Calculated properties

* In₂CuAgAu₂ (space group #5): DFT-PBEsol compression modulus 108 GPa
* Ba₃OTe₂ (space group #164): DFT-HSE06 average volume per atom 34.6 Å^3/atom
* NiAl (space group #65): DFT-r2SCAN DOS within ~0.4 eV of EF 0.370 states/eV per atom, highest Γ-point phonon frequency of the simulation cell 407.1 cm^-1
* Au₂AgPd₃O₆ (space group #10): DFT-PBEsol DOS within ~0.4 eV of EF 0.310 states/eV per atom, Voigt–Reuss–Hill shear modulus 25.29 GPa, Young's modulus E in the Hill approximation 71.90 GPa, highest Γ-point phonon frequency of the simulation cell 594.2 cm^-1, energy of mixing ΔE_mix (reference states: PdAgO₂ and PdAuO₂, both in space group Pmmm) -17.08 meV atom⁻¹, Hill-averaged Poisson ratio 0.421
* Al₂Te₂ClBr (space group #8): TASK (remark: doubtful) electron effective mass m* 0.38 mₑ
* C40 CrSi2 (space group P6222), at 15 GPa: PET-OMat-S (machine-learned potential) orientation-averaged phonon thermal conductivity at 300 K 31.26 W m⁻¹ K⁻¹, basal-plane (⊥ c) lattice thermal conductivity at T = 300 K 29.53 W m⁻¹ K⁻¹, c-axis lattice thermal conductivity at 300 K 34.71 W m⁻¹ K⁻¹, direction-averaged lattice contribution to the thermal conductivity at 300 K with every element isotopically pure 32.99 W m⁻¹ K⁻¹ [measured: CrSi2 (P6222) at ambient pressure: thermal conductivity 10.6 W/(m K) (293 K), thermal conductivity 10.5 W/(m K) (single crystal, in the basal plane, 300 K, less the electrons' part), thermal conductivity 14.5 W/(m K) (single crystal, along c, 300 K, less the electrons' part)]
* Pd2In3 (space group P-3m1), +2% uniaxial strain along [11-20], other dimensions held: DFT-PBEsol (remark: doubtful: the k-mesh, or the interpolation on it, may be too coarse; without LO-TO splitting) highest-frequency Γ mode without LO–TO splitting 176 cm^-1
* SrAuCuGe2 (space group I-4m2), +1.5% biaxial strain in the (001) plane: DFT-HSE06 average volume per atom 20.5 Å^3/atom